We ran DFT-r2SCAN on the hexagonal germanium(IV) oxide(0001) surface (thickness t = 5.7 Å) and found that its ionization potential is 8.45 eV.
We ran PBE+D4 on the ordered K$_{0.5}$Na$_{0.5}$I(11$\bar{2}$0) surface (R$\bar{3}$m, no. 166) (thickness t = 4.7 Å) and found that its ionization potential is 5.63 eV.
We ran DFT (LDA) on the ferroelectric lithium metatantalate(11$\bar{2}$0) surface (thickness t = 7.6 Å) and found that its ionization potential is 7.29 eV.
We ran HSE06@PBE on a 2D sheet of 2H beta-gallium monoselenide (2 layers thick) and found that its ionization potential is 5.89 eV. Measurements on GaSe (phase not stated) find an ionisation energy of 5.4 eV.
When a 2D sheet of BiSbTe$_3$ (C2/m, no. 12) (2 layers thick) is calculated with vdW-DF-cx, the ionization potential is 4.91 eV.
We ran DFT-HSE06 on the BaCdPF(100) surface (P4/nmm, no. 129) (thickness t = 8.7 Å) and found that its ionization potential is 4.02 eV.
When a sheet of 3R-MoS2 (R3m) (2 layers) is calculated with DFT (LDA) (remark: doubtful), the ionization potential is 5.56 eV. Experiment gives MoS2 (2H monolayer, P63/mmc) an ionisation energy of 6.02 eV (monolayer, UPS).
We ran DFT-PBEsol on the cobalt sulfoantimonide(001) surface (Pbca, no. 61) (thickness t = 11.5 Å) and found that its ionization potential is 4.68 eV.
We ran DFT (LDA) on the (10-10) surface of HgTe (P3221) (11.0 Å film) and found that its ionization potential is 5.36 eV. In experiments on HgTe (F-43m), the ionisation energy is 5.5 eV (photoelectric threshold).
We ran DFT-PBEsol on the ordered Hf$_{0.5}$Ti$_{0.5}$O$_2$(001) surface (P2$_1$, no. 4) (thickness t = 15.1 Å) and found that its ionization potential is 4.44 eV.
We ran DFT-PBEsol on the Li$_2$ClF(110) surface (P4/mmm, no. 123) (thickness t = 9.5 Å) (remark: doubtful: the cells may differ in a second way, such as a distortion that only some of them made, so their differences needn't come from the stated change) and found that its ionization potential is 7.66 eV.
When a 2D sheet of ordered WSe$_{1.5}$S$_{0.5}$ (Cm, no. 8) (number of layers: 1) is calculated with HSE06@PBE, the ionization potential is 5.33 eV.
When the CaZnF$_4$(010) surface (Cmmm, no. 65) (thickness t = 14.1 Å) is calculated with PBE0@PBE, the ionization potential is 10.27 eV.
We ran DFT-HSE06 on a 2D sheet of platinum(IV) selenide and found that its ionization potential is 6.18 eV.
When a 2D sheet of ordered InTe$_{0.5}$S$_{0.5}$ is calculated with r2SCAN+D3(BJ) (remark: doubtful), the ionization potential is 5.85 eV.
When a sheet of Ge2SSe is calculated with HSEsol, the ionization potential is 4.58 eV.
When the silicon(IV) oxide(100) surface (P2$_1$, no. 4) (thickness t = 4.4 Å) is calculated with PBE0@PBE, the ionization potential is 10.13 eV. In the lab, SiO2 (amorphous) shows an ionisation energy of 9.4 eV.
We ran PBE+D3(BJ) on a 2D sheet of ordered Bi$_2$Se$_{1.5}$Te$_{1.5}$ (P2/m, no. 10) (number of layers: 1) and found that its ionization potential is 5.56 eV.
When the YScN$_2$(110) surface (P4/mmm, no. 123) (thickness t = 7.0 Å) is calculated with DFT-HSE06, the ionization potential is 3.66 eV.
When the (100) surface of monoclinic InGaO3 (C2/m) (12.7 Å film) is calculated with PBEsol+D3, the ionization potential is 6.69 eV.
We ran DFT-PBE on the B$_3$BiAsSb(11$\bar{2}$0) surface (P3m1, no. 156) (thickness t = 3.7 Å) and found that its ionization potential is 4.78 eV.
We ran DFT-PBEsol on the zirconium(IV) silicate(110) surface (I4$_1$/amd, no. 141) (thickness t = 7.0 Å) and found that its ionization potential is 7.80 eV.
When the Al$_3$PAs$_2$(100) surface (I$\bar{4}$m2, no. 119) (thickness t = 9.9 Å) is calculated with DFT-r2SCAN, the ionization potential is 5.70 eV.
We ran DFT-PBE on the ordered Sn$_{0.4}$Ge$_{0.6}$Se$_{0.2}$Te$_{0.8}$(010) surface (Cm, no. 8) (thickness t = 6.3 Å) (remark: doubtful: the k-mesh, or the interpolation on it, may be too coarse) and found that its ionization potential is 4.53 eV.
When a 2D sheet of 1T-hafnium(IV) sulfide (2 layers thick) is calculated with DFT (LDA), the ionization potential is 6.60 eV.
When the cadmium silicon diarsenide(11$\bar{2}$0) surface (R3m, no. 160) (thickness t = 8.2 Å) is calculated with DFT-PBE, the ionization potential is 4.86 eV.
We ran DFT (LDA) on the ordered GaP$_{0.8}$As$_{0.2}$(100) surface (Imm2, no. 44) (thickness t = 5.9 Å) and found that its ionization potential is 5.46 eV.
When the tetragonal scheelite KO$_4$I(001) surface (thickness t = 13.0 Å) is calculated with PBE0@PBE, the ionization potential is 9.53 eV.
When the (11-20) surface of GaAlN2 (P3m1) (7.9 Å film) is calculated with DFT-PBEsol, the ionization potential is 5.76 eV.
We ran SCAN on the (10-10) surface of wurtzite SiGe (P63mc) (10.2 Å film, hydrogen-capped) and found that its ionization potential is 4.61 eV.
When the LiCaGaAs$_2$(11$\bar{2}$0) surface (P3m1, no. 156) (thickness t = 6.2 Å) is calculated with DFT-PBEsol, the ionization potential is 4.41 eV.
When the (11-20) surface of Be3ZnS2Te2 (R3m) (3.8 Å film) is calculated with DFT-r2SCAN, the ionization potential is 6.24 eV.